* Pb₅S₈Zn₃ (Pm): DFT-PBEsol mean atomic volume 25.9 Å^3/atom
* CH₅NO₂ (Pc), at a pressure of 4 GPa: r2SCAN+D3(BJ) computed direct band gap 4.488 eV
* C₆H₈B₂O₄ (P-1), +2.4% biaxial strain in (010), no Poisson relaxation: N12-SX (remark: doubtful) hole conductivity effective mass (directional harmonic mean) 1.764 mₑ
* Ge₂Ti (I4/mmm): PET-OMAD-S (machine-learned potential) mean atomic volume 15.7 Å^3/atom; vs observed: Ge2Ti (Fddd): volume = 15.97 Å³/atom (diffraction)
* Co₂Pt₃ (Cmmm): BEEF-vdW mean atomic volume 14.2 Å^3/atom
* MoPt (Pmma), uniaxial [100] strain of -0.5%: DFT-PBEsol mean atomic volume 14.8 Å^3/atom
* post-aragonite CCaO₃, at a pressure of 4 GPa: DD-RSH-CAM computed direct band gap 8.824 eV
* Li2CdSiS2Se2 (Cc), +0.75% biaxial strain in the (001) plane: CHGNet 0.3.0 (machine-learned potential) energy relative to the unstrained structure 0.304 meV atom⁻¹, avg. in-plane stress (+ = tension) 0.235 GPa
* CoIrNiSi₆ (Imm2): DFT (LDA) (remark: doubtful: it includes the strain energy of another functional's geometry) ΔHf -0.55 eV/atom
* AgCd₂InSe₄ (Cm): DFT (r2SCAN) mean atomic volume 28.5 Å^3/atom
* α-C₃Mg₂, (001) biaxial strain, ε = +2%: hybrid DFT (HSE06) computed direct band gap 3.245 eV, hole conductivity effective mass (directional harmonic mean) 1.145 mₑ, energy relative to the unstrained structure 6.481 meV atom⁻¹, avg. in-plane stress (+ = tension) 4.189 GPa
* O (P4₁2₁2), at a pressure of 2 GPa: rVV10+SOC computed E_gap 0.33 eV